Computed values

monoclinic MnV2O6 was studied in LDA (remark: doubtful: it includes the strain energy of another functional's geometry), where its ΔHf equals -2.38 eV per atom. In the lab, it shows a formation enthalpy of -477.9 kcal/mol (powder, 298.15 K, from the elements, solution calorimetry). Within PBEsol, Ca2MgSe3 (No. 164) is found to have a long-wavelength refractive index n∞ averaged over polarisation directions of 2.476 and a signed birefringence (nε − nω) of 0.007. Ga (Cmcm) was studied in r2SCAN, where its V/N equals 18.1 Å^3/atom. As measured, it has a volume of 18.68 Å³/atom (257 K, diffraction). Within HSE06, LiScNiSn (No. 216) is found to have a calculated direct band gap of 1.145 eV and a hole eff. mass (directional harmonic avg.) of 0.289 m_0. Within AM05, LaBiO2Br2 (P4mm) (on the lattice of LaBiO2Cl2) is found to have a calculated direct band gap of 2.304 eV. BaSrCa2N8 (No. 3) was studied in LDA (remark: doubtful: it includes the strain energy of another functional's geometry), where its energy of mixing ΔE_mix (reference states: SrCaN4 and BaCaN4, both in space group C2) equals 8.339 meV atom⁻¹. Within GFN1-xTB (tight binding), TiV3C4 (Pmm2) is found to have a V/N of 10.9 Å^3/atom. HfSnSe2Te2 (No. 12) (+1% biaxial strain in the (100) plane) was studied in rVV10 (remark: without LO-TO splitting), where its maximum zone-center phonon frequency (no LO-TO splitting) equals 177 cm^-1.